Simulation summary

[WC] tetragonal SnFeCu2S4 [I-42m, No. 121], uniaxial strain ε = +4.5% along [110]: computed E_gap = 0.00 eV; vs measured: unstrained SnFeCu2S4 (I-42m): optical gap = 1.33 eV (powder, solvothermal spheres 0.4-0.6 um, approximate value)
[HSE06@PBE] cubic In4ZnCdO8 [F-43m, No. 216]: computed E_gap = 2.39 eV
[DFT (LDA)] tetragonal TaK2F4Cl2 [P4/mmm, No. 123]: computed E_gap = 0.00 eV
[RPBE] HfNbTi2Si4 [Pmmm], at 2.5 GPa: computed E_gap = 0.00 eV
[HSE06@PBE] monoclinic Al3La3N2O6 [Cm, No. 8]: computed E_gap = 3.70 eV
[LAK] orthorhombic FeCo [Cmme, No. 67]: computed E_gap = 0.00 eV; vs measured: FeCo (phase not stated): band gap = 0 eV (metallic, no gap)
[DFT-PBE] NaLiBi2O6 [Cmmm], on the lattice of NaLiNb2O6 (remark: doubtful: the gap is so narrow that the bands may be crossed or inverted): computed E_gap = 0.05 eV
[TPSS] cubic TaBiBa2O6: computed E_gap = 2.73 eV; vs measured: TaBiBa2O6 (R-3): band gap = 3.2 eV (film, 40 nm, optical absorption)